Calculated properties

GGA-PBEsol gives LiBiHf₂O₆ (I4̄2m) (external pressure of 4 GPa) a lattice constant a of 5.544 Å, a lattice constant c of 8.128 Å, a density of 8.891 g/cm³, a mean distance to the nearest neighbour of 2.122 Å, a shortest distance from Bi to its first shell of neighbours of 2.388 Å and a longest distance from Bi to its first shell of neighbours of 2.388 Å.
GGA-PBE predicts that α-quartz silica (uniaxial [0001] strain of -3.6%, laterally clamped) has a mean distance to the nearest neighbour of 1.624 Å, a shortest distance from Si to its first shell of neighbours of 1.624 Å and a longest distance from Si to its first shell of neighbours of 1.627 Å.
SevenNet-l3i5 (machine-learned potential) gives 8H-zinc sulfide ((0001) plane strained biaxially by -1%) a volume of 20.0 Å³ per atom. Experimentally, unstrained ZnS (8-layer polytype, P63mc) has a volume of 19.71 Å³/atom (diffraction).
LDA predicts that NaLiTe (Pnma) has a hole mass (harmonic mean over directions) of 0.442 m_e.
PBE+D3(BJ) gives TiSnS₄ (P3̄m1) ((0001) plane strained biaxially by +0.8%) an energy relative to the unstrained cell of 1.197 meV/atom and a mean in-plane stress, positive in tension of 1.268 GPa.
TPSS predicts that niobium arsenide (I4₁md) (+1.2% [001] uniaxial strain) has an energy relative to the unstrained cell of 1.174 meV/atom and a uniaxial stress, positive in tension of 1.809 GPa.
PBE+D3 predicts that Ga₃AlN₂As₂ (Cmm2) has a density of states within about 0.2 eV of the Fermi level of 0.133 states/eV per atom.
PBE+U gives DyGd₂Pt (Pnma) a lattice constant a of 7.150 Å, a lattice constant b of 9.795 Å and a lattice constant c of 6.508 Å.
LDA predicts that EuAl₄ (I4/mmm) has a net moment of 1.38 μB per atom. As measured, it has a saturation moment per atom of 1.4 μB (tetragonal BaAl4-type, single crystal, 1.8 K, magnetisation isotherms up to 7 T).
TPSS gives L10 NiFe (P4/mmm) (+1.5% [100] uniaxial strain) a net moment of 1.61 μB per atom. When unstrained Fe0.5Ni0.5 (alloy, Fm-3m) is measured, the saturation moment per atom is 1.69 μB (experimental value quoted from Swartzendruber et al.).
GW (G₀W₀@PBE) predicts that SnGeO₄ (P3̄m1) ((0001) plane strained biaxially by +2%) has a theoretical smallest direct gap of 2.181 eV.
LDA gives Al₂NP (R3m) ((0001) plane strained biaxially by -3%) a lowest optical phonon at the zone centre (negative if imaginary) of 144.9 cm⁻¹.
LDA predicts that InAlN₂ (Cm) (uniaxial [100] strain of +3%, laterally clamped) has a mean distance to the nearest neighbour of 1.961 Å, a shortest distance from In to its first shell of neighbours of 2.096 Å and a longest distance from In to its first shell of neighbours of 2.170 Å.
LDA predicts that In₃GaP₄ (R3m) (uniaxial [0001] strain of +3%, laterally clamped) has a theoretical smallest direct gap of 0.289 eV. Experimentally, In0.75Ga0.25P (P63mc) has a band gap of 1.6 eV (nanostructure, 10 K, photoluminescence assigned to band-to-band emission).
LDA predicts that SnCuO2 (P4mm) (at 3 GPa) has a theoretical band gap of 0.00 eV.
WC predicts that FeTaS₄ (P6̄m2) ((0001) plane strained biaxially by +1.5%) has a net moment of 0.25 μB per atom.
PBE+D3(BJ) gives SbNbF8 (C2/m) an energy of formation of -2.58 eV per atom.
GW (G₀W₀@PBE) predicts that aluminum fluoride (Pm3̄m) ((001) plane strained biaxially by -2%) has a theoretical band gap of 12.64 eV. Experimentally, unstrained AlF3 (R-3c) has a band gap of 11.0 eV (approximate value).
r²SCAN gives BaLaFe₂O₆ (Fm3̄m) a density of states within about 0.2 eV of the Fermi level of 0.226 states/eV per atom, a spin polarisation near the Fermi level of -12.13 % and a largest spin moment on one atom of 3.424 μB.
PBEsol+D3(BJ) predicts that InGaP₂ (P3m1) (+2% [0001] uniaxial strain) has a theoretical band gap of 0.66 eV. When unstrained InGaP2 (phase not stated) is measured, the band gap is 1.8 eV.
GGA-PBE gives Na₂CrFeF₆ (C2/m) a lattice constant a of 10.37 Å, a lattice constant b of 3.211 Å, a lattice constant c of 7.498 Å, a density of 3.565 g/cm³, a mean distance to the nearest neighbour of 2.124 Å and a β of the conventional cell of 91.28 °.
LDA gives nickel antimonide (Fm3̄m) a density of states within about 0.2 eV of the Fermi level of 0.625 states/eV per atom, a mean Fermi velocity of 8.926 10⁵ m/s and an energy relative to the P63/mmc structure of 315.7 meV/atom.
HSE03 predicts that AlAsO4 (P3121) (+2% biaxial strain in the (0001) plane) has a theoretical band gap of 5.36 eV.
GGA-PBE gives Ge₄S₂SeTe (I4̄m2) (external pressure of 2 GPa) a change in volume of -3.206 %.
GGA-PBE gives sodium antimonate (R3c) a hole mass (harmonic mean over directions) of 2.951 m_e.
RPBE gives AuInSe2 (I4/mcm) (remark: doubtful) a density of states within about 0.2 eV of the Fermi level of 0.171 states/eV per atom.
PBE0 predicts that wurtzite magnesium selenide has a theoretical band gap of 4.31 eV. In experiments on MgSe (zincblende, F-43m), the band gap is 4.0 eV.
GGA-PBEsol predicts that cubic perovskite calcium stannate has a volume of 13.0 Å³ per atom. Experimentally, it has a volume of 10.97 Å³/atom (diffraction).
PET-OMAD-S (machine-learned potential) predicts that NaCl-type cesium bromide has a volume of 46.4 Å³ per atom.
HSE06@PBE gives Cs2ZrBr3I3 (R3m) a theoretical band gap of 3.26 eV.
vdW-DF predicts that Ga₂ScBN₄ (Pm) has a mean electron mass of 0.29 electron masses.
PBE+D3(BJ) predicts that In2Te3 (Imm2) (remark: doubtful: the gap is so narrow that the bands may be crossed or inverted) has a theoretical smallest direct gap of 0.061 eV. As measured, In2Te3 (F-43m) has a smallest direct gap of 1.14 eV (298 K).